Simulation summary

HSE predicts that BaCaMnO₄ (I4mm) (+1.5% [001] uniaxial strain) has a magnetization M of 0.00 μB per atom.

RPA@r²SCAN predicts that Li₂BeSi (F-43m) has a ΔEf of -0.18 eV/atom.

Experiment gives C6H6 (P21/c) a volume of 8.37 Å³/atom (120 K, diffraction). HSE06+D3(BJ) predicts that monoclinic benzene (C₆H₆) has a V/N of 9.4 A^3/atom.

SCAN predicts that Ni3Si (Pm-3m) has a V/N of 10.3 A^3/atom.

rev-vdW-DF2 predicts that β-PbO (Pbcm) (+1.2% biaxial strain in the (100) plane) has an effective mass of electrons of 0.33 m₀.

GGA-PBEsol gives CsKTi₂O₁₂I₂ (C2) ((001) plane strained biaxially by +1.6%) a computed band gap of 1.86 eV.

HSE06+BSE predicts that Mg₂ZnGeO₄ (C2/m) has a median energy of optical transitions of 6.928 eV.

AM05 gives MgGa₆Al (P4/mmm) (under 2.5 GPa) a near-Fermi-level density of states (DOS, window half-width ≈ 0.2 eV) of 0.363 states/eV per atom.

r²SCAN predicts that NbPd (P2/m) has a near-Fermi-level density of states (DOS, window half-width ≈ 0.2 eV) of 0.693 states/eV per atom.

r²SCAN predicts that chalcopyrite CuBSe₂ ((100)-plane biaxial strain: +1%, cell clamped out of plane) has a computed lowest direct band-gap energy E_dir of 1.780 eV.

r²SCAN gives MgLa₄Ag₂Zn (R-3m) (-0.5% [0001] uniaxial strain) a near-Fermi-level density of states (DOS, window half-width ≈ 0.2 eV) of 1.028 states/eV per atom, a strain-induced change in total energy of 0.170 meV atom⁻¹ and a uniaxial normal stress (compression negative) of -0.331 GPa.

MGGAC predicts that BaVAsO6 (P312) has an effective mass of electrons of 1.17 m₀.

r²SCAN gives Ba₂Sc₂O₅ (P4/mmm) a V/N of 15.8 A^3/atom.

MACE-MPA-0 (machine-learned potential) gives Cu5Ir (P4/mmm) (remark: without LO-TO splitting) a highest Γ-point phonon frequency of 228 cm⁻¹.

GGA-PBEsol gives ordered MnS₀.₅Te₀.₅ (I-42d) (remark: not the ground state) a second-order elastic constant C13 of 27.25 GPa, a second-order elastic constant C33 of 43.47 GPa, a second-order elastic constant C44 of 17.34 GPa, a largest on-site spin moment of 4.155 Bohr magnetons, a Hill-averaged Poisson ratio of 0.329 and a polycrystalline longitudinal sound velocity of 3.260 km/s.

rev-vdW-DF2 predicts that WPtS3Te (P3m1) has a near-Fermi-level density of states (DOS, window half-width ≈ 0.2 eV) of 0.450 states/eV per atom.

GFN1-xTB (tight binding) gives InAl₅P₆ (C222) a K0 of 70 GPa.

When La2Zr2O7 (Fd-3m) is measured, the formation enthalpy is -4102 kJ/mol (powder, 298 K, high-temperature oxide melt drop solution calorimetry). HSE gives lanthanum zirconium oxide (La₂Zr₂O₇) (P2₁) (remark: doubtful: it includes the strain energy of another functional's geometry) a ΔEf of -3.61 eV/atom.

r²SCAN+rVV10 gives La₄IrO₇ (C2/m) a near-Fermi-level density of states (DOS, window half-width ≈ 0.4 eV) of 0.214 states/eV per atom.

AM05 predicts that V₄CdO₁₀ (Amm2) has a near-Fermi-level density of states (DOS, window half-width ≈ 0.4 eV) of 0.260 states/eV per atom, a near-EF spin polarization of 75.03 % and a largest on-site spin moment of 0.767 Bohr magnetons.

GGA-PBEsol gives cubic magnesium dioxide a V/N of 9.4 A^3/atom.

PET-OMat-S (machine-learned potential) predicts that CoNiCuAl₂ (P3m1) (under 9 GPa) has a V/N of 12.6 A^3/atom.

r²SCAN gives RhAgPtAl₅ (P3m1) a V/N of 15.7 A^3/atom.

MACE-MPA-0 (machine-learned potential) gives CrTa₂NbN₄ (R3m) a ΔEf of -0.82 eV/atom.

r²SCAN gives Ta₄MoRuC₂N₄ (Cm) ((001) plane strained biaxially by +1%) a computed band gap of 0.00 eV.

GGA-PBEsol predicts that PbCd2Se2Te (P3m1) has a ΔEf of -0.42 eV/atom.

GGA-PBEsol gives ZrMoWN₃ (Imm2) (in the ZrMoCrN₃ lattice) a computed band gap of 0.00 eV.

r²SCAN predicts that CrHf₂NbN₄ (I-4m2) has a V/N of 10.9 A^3/atom.

GGA-PBEsol predicts that PbCd₂ZnSe₄ (Cm) ((010)-plane biaxial strain: +1.6%, cell clamped out of plane) has a strain-induced change in total energy of 3.919 meV atom⁻¹ and an average in-plane normal stress (+ tensile, − compressive) of 1.498 GPa.

r²SCAN predicts that ordered Hf₀.₅Ti₀.₅Br₃ (Fm-3m) (remark: not the ground state) has a theoretical density of 4.058 g/cm³, an average nearest-neighbor distance of 2.601 Å, a lattice parameter a of 10.49 Å and an average of the 2 shortest interatomic distances from the Br site of 2.623 Å.

r²SCAN predicts that Cd₄MgHgSe₄Te₂ (Pmm2) (under 4.5 GPa) has a V/N of 28.2 A^3/atom.

r²SCAN+D3(BJ) gives CBr3F (Pnma) (at 6 GPa) a V/N of 20.0 A^3/atom.